Simulation summary

Formula	Space group	Case	Method	Remark	Result	measured
monoclinic Al5InN4P2	Cm	neutral oxygen at an interstitial site, 36-atom supercell	DFT-HSE06	-	density of states within about 0.4 eV of the Fermi level 0.066 states/eV per atom	-
monoclinic Zn3Cd3S4Te2	Cm	neutral tellurium vacancy (next to 1 Cd and 3 Zn), 36-atom cell, chemical potentials of the pure elements	AM05	doubtful: it includes the strain energy of another functional's geometry	defect formation energy 2.07 eV	-
trigonal InSbSe3	P3m1	2D sheet, 1-layer slab	N12-SX	-	theoretical smallest direct gap 1.771 eV	bulk InSbSe3 (Pnma): band gap 0.92 eV (optical measurement)
CuAuYSi2	-	(100) slab, with a thickness of about 10 Å	DFT-PBEsol	-	density of states within about 0.2 eV of the Fermi level 0.403 states/eV per atom	-
rocksalt tin telluride	-	-	rVV10	-	shear modulus (Hill average) 26.99 GPa; Young's modulus (Hill average) 66.36 GPa; Poisson's ratio (Hill average) 0.229	shear modulus 19.7 GPa (ultrasonic pulse echo), Young's modulus 51.2 GPa (ultrasonic pulse echo), Poisson's ratio 0.3 (ultrasonic pulse echo)
trigonal NiCu3ScLa	P3m1	-	DFT-r2SCAN	-	energy of formation -0.24 eV per atom	-
hexagonal PtRh5	P-62m	neutral rhodium vacancy (next to 2 Pt and 10 Rh), 36-atom supercell, Rh-rich conditions	r2SCAN+rVV10	doubtful: it includes the strain energy of another functional's geometry	defect formation energy 1.59 eV	-
rhombohedral AuPdPt2Mg4	R-3m	-	DFT-PBEsol	-	density of states within about 0.4 eV of the Fermi level 0.334 states/eV per atom	-